Simulation summary

Q: What does DFT-HSE06 give for Nb2GaSb3 (space group P-4m2)?
A: The bulk modulus is 130 GPa.

Task: estimate the DFT-HSE06 result for Pd9In2Sn (space group P-3m1).
Answer: bulk modulus 157 GPa

Q: What does SevenNet-0 (machine-learned potential) give for YSbSe (space group I4/mmm)?
A: The bulk modulus is 61 GPa.

Task: estimate the DFT-PBEsol result for HfV3Ga2N2 (space group P3m1).
Answer: bulk modulus 184 GPa

Task: estimate the AFQMC result for zinc-blende ZnTe.
Answer: bulk modulus 51 GPa
In experiments on ZnTe (F-43m), the bulk modulus is 51 GPa.

Task: estimate the SevenNet-0 (machine-learned potential) result for Mn3HgS2Se2 (space group R3m) (remark: not the ground state).
Answer: bulk modulus 52 GPa

Q: What does PET-MAD-S 1.6 (machine-learned potential) give for YAg3Ge (space group P4mm)?
A: The bulk modulus is 81 GPa.

Task: estimate the PET-OMat-S (machine-learned potential) result for Hf2Sn (space group P63/mmc).
Answer: bulk modulus 115 GPa

Task: estimate the DFT (LDA) result for Sc3NbO (space group Pm-3m).
Answer: bulk modulus 123 GPa

Task: estimate the MACE-MPA-0 (machine-learned potential) result for Zn4S2SeTe (space group I-42m).
Answer: bulk modulus 57 GPa

Q: What does DFT-PBEsol give for W2IrRu (space group Cmmm)?
A: The bulk modulus is 350 GPa.

Q: What does PET-OMAD-S (machine-learned potential) give for MgZnZr2Bi2 (space group Imma)?
A: The bulk modulus is 58 GPa.